Ag4Mn3O8 (R-3m) | r2SCAN+U | mean free path at which the normalized cumulative κph reaches 0.5 at 300 K in r²SCAN+U BTE calculations: 34.5 nm | relative weight of four-phonon processes in the scattering of heat-conducting phonons at 300 K (r2SCAN+U Boltzmann transport): 15.4 %
FeGeO₃ (P1̄) | r2SCAN+U | largest atomic magnetic moment: 3.41 μ_B | μ_0M_s: 0.00 T | FM stabilisation energy against the most favourable competing order: -15 meV per magnetic atom
jacobsite (MnFe₂O₄) | r2SCAN+U | theoretical density: 4.93 g/cm³ | energy relative to competing phases: -39 meV/atom [experimental value: density 4.76 g/cm³ (jacobsite)]
intermetallic TiPdSn (P6₃mc), (101̄2) slab | DFT (r2SCAN) (remark: may be polar) | surface energy: 1.78 J m-2
SrCu₉Ge₄ (strontium copper germanide) (I4/mcm) | DFT (r2SCAN) | electrical resistivity due to phonon scattering at 300 K in the direction of highest conductivity, calculated with r²SCAN: 18.31 μΩ·cm
Ti₂AlC (titanium aluminum carbide) (R3̄m) | DFT (r2SCAN) | shear elastic modulus: 111 GPa | Young's modulus (Y): 266 GPa [experimental value: Ti2AlC (P63/mmc): shear modulus 118 GPa, Young's modulus 277.6 GPa (300 K, resonant ultrasound spectroscopy)]
Sc₃O₂S₂ (P6̄m2) | DFT (r2SCAN) | theoretical density: 3.71 g/cm³ | energy relative to competing phases: 26 meV/atom | cohesive energy of the solid: 6.34 eV per atom | DOS(EF): 0.24 per eV per atom
intermetallic CoNiPt (Ama2), (100) slab | DFT (r2SCAN) | surface energy: 1.87 J m-2
NaBe6Al4SbO15 (R3m), temperature: 300, grain: 20 | Boltzmann equation in PET-MAD, on a structure that the potential relaxed and DFT didn't | average κL at 300 K (MLIP, BTE): 12.81 W/(m K) | maximum directional lattice thermal conductivity κ_lat at T = 300 K (BTE with MLIP force constants): 13.93 W/(m K) | κL along the lowest-κ direction at 300 K (MLIP, BTE): 10.55 W/(m K) | highest-to-lowest directional ratio of lattice thermal conductivity κl at 300 K obtained by solving the BTE with a machine learning potential (MLP): 1.32 | directionally averaged lattice thermal conductivity κL of the isotopically pure crystal at 300 K from the phonon BTE with an ML potential: 12.84 W/(m K) | mean relative phonon linewidth at 300 K (BTE, machine-learning potential): 0.86 %
Si₃C₂N₆ (R3̄c) | hybrid DFT (HSE06) | net magnetization: 0.00 μB per atom
Ta3Ir2Si3 (Cmcm) | a learned potential, quasi-harmonic to first order, on a structure that the potential relaxed and DFT didn't | average linear thermal expansion coefficient at 300 K (machine-learning potential): 6.7 ppm/K | mean linear thermal expansion coefficient from 300 to 1000 K predicted by a machine-learning potential: 7.2 ppm/K | average Grüneisen parameter at 300 K from a machine-learning potential: 2.01 | constant-volume temperature derivative of pressure at 300 K from a machine-learned force field: 4.93 MPa/K | linear thermal expansion coefficient along the a axis at 300 K from a machine-learning potential: 9.7 ppm/K | b-axis CTE at 300 K (ML potential): 3.0 ppm/K
Cs2LiTaO4 (Cmc21) | r2SCANh | static dielectric constant: 8.6
Ag₂HgSiTe₂Se₂ (C2) | r2SCAN+rVV10 | cell volume per atom: 27.6 Å³/atom
Sr3WO6 (Pnma) | r2SCAN+U | pressure coefficient of the highest zone-center phonon frequency: 5.96 cm⁻¹ per GPa | mode Grüneisen parameter of the highest-frequency zone-center phonon: 0.75 | pressure coefficient of the highest-frequency Raman mode: 5.96 cm⁻¹ per GPa | lowest mode Grüneisen parameter among Γ-point phonons above 50 cm⁻¹: -0.74 | bulk modulus under hydrostatic pressure: 101 GPa | frequency of the highest optical mode at q = 0 neglecting LO–TO splitting: 804 cm⁻¹
ErPd₅As (erbium palladium arsenide) (P4/mmm) | linear response in r2SCAN | λ: 0.19
2H-CuInO₂, temperature: 300, grain: 50 | r2SCAN+U | c-axis lattice thermal conductivity at 300 K from the Boltzmann transport equation with r2SCAN+U: 40.55 W/(m K) | r2SCAN+U lattice thermal conductivity at 300 K for a grain size of 50 nm, normalized to the bulk value: 32 %
RbTaO3 (Fd-3m) | DD-r2SCANH with spin-orbit coupling | calculated bandgap: 5.69 eV
Ba₃Sc₂IrO₉ (barium scandium iridium oxide) (P3̄m1) | r2SCAN, with HSE06's ε∞ | highest optical phonon frequency for q → 0 including the nonanalytic term: 782 cm⁻¹ | maximum refractive index n over all polarization directions: 2.25
wurtzite BAs | r2SCAN+rVV10 | cell volume per atom: 13.6 Å³/atom [experimental value: BAs (F-43m): volume 13.63 Å³/atom (diffraction)]
KSnSb (P63mc) | r2SCAN+rVV10 | theoretical density: 4.31 g/cm³ | energy relative to competing phases: -38 meV/atom | cohesive energy of the solid: 2.82 eV per atom
Li₄TaH₉ (lithium tantalum hydride) (R3) | hybrid DFT (HSE06) | calculated bandgap: 4.36 eV
LiSe (lithium selenide) (C2/m) | r2SCAN+D4 | calculated bandgap: 0.72 eV
2H-SnS₂ (P3̄m1), bands: hse06, direction: fastest, kelvin: 300, field: 100, length: 50 | ensemble Monte Carlo (on r2SCAN's valleys corrected by HSE06) | Monte Carlo electron mobility along the field: 96 cm2/V·s
SiO₂ (P4̄2₁m), (101) slab | DFT (r2SCAN) | surface energy: 0.87 J m-2 [experimental value: SiO2 (amorphous): mean surface energy 0.26 J/m² (296 K, total surface energy (enthalpy), heat of solution)]